DFT results

1. tetragonal Ti-Al compound Ti₅Al₁₁ in P4mm, no. 99: PBEsol V/N 15.5 Å³ per atom
2. Lu2GeBr2 in P-3m1: r2SCAN+D3(BJ) (remark: doubtful: the gap is so narrow that the bands may be inverted) electron band mass 0.28 m₀
3. trigonal Cd₂SeTe in P3m1, no. 156, [0001], [112̄0] shear strain component = +3%: r2SCAN computed bandgap energy 0.65 eV
4. rhombohedral B₄P₃As in R3m, no. 160: HSE06 (remark: doubtful: it includes the strain energy of another functional's geometry) enthalpy of formation -0.38 eV atom⁻¹
5. hexagonal La-Ru-Ni-Sn compound La₃Ru₂NiSn₃ in P6̄2m, no. 189: r2SCAN V/N 22.5 Å³ per atom
6. CaLaLiSSe2 in Cmcm: PBEsol computed lowest direct bandgap 1.787 eV
7. HfGeO4 in Cmmm, -1.2% biaxial strain in the (100) plane: PBEsol V/N 10.8 Å³ per atom [measured: unstrained HfGeO4 (I41/a): volume 10.34 Å³/atom (diffraction)]
8. tetragonal LuAgS₂ (lutetium silver sulfide) in I4₁md, no. 109, at 1.5 gigapascals: PET-OMAD-S (machine-learned potential) V/N 19.6 Å³ per atom
9. tetragonal Ag-In-Ga compound AgInGa₅ in P4/mmm, no. 123, (110)-plane biaxial strain: +2.4%: PBEsol V/N 19.8 Å³ per atom
10. cubic Fe-Ni compound FeNi in Pm3̄m, no. 221: WC density of states within about 0.2 eV of the Fermi energy 1.586 states/eV per atom, mean Fermi velocity ⟨v_F⟩ 2.630 10⁵ m/s, near-E_F spin polarization -78.70 %, largest local magnetic moment (spin contribution) 2.735 Bohr magnetons [measured: FeNi (alloy, Fm-3m): ordered moment 2.6 μB (for Fe, neutron diffuse scattering)]
11. monoclinic Y₄PdO₇ (yttrium palladium oxide) in C2/m, no. 12: HSE06 computed lowest direct bandgap 2.934 eV
12. trigonal VMo₃Se₆Te₂ in P3m1, no. 156: HSE06+D3(BJ) magnetic moment per atom 0.08 μ_B/atom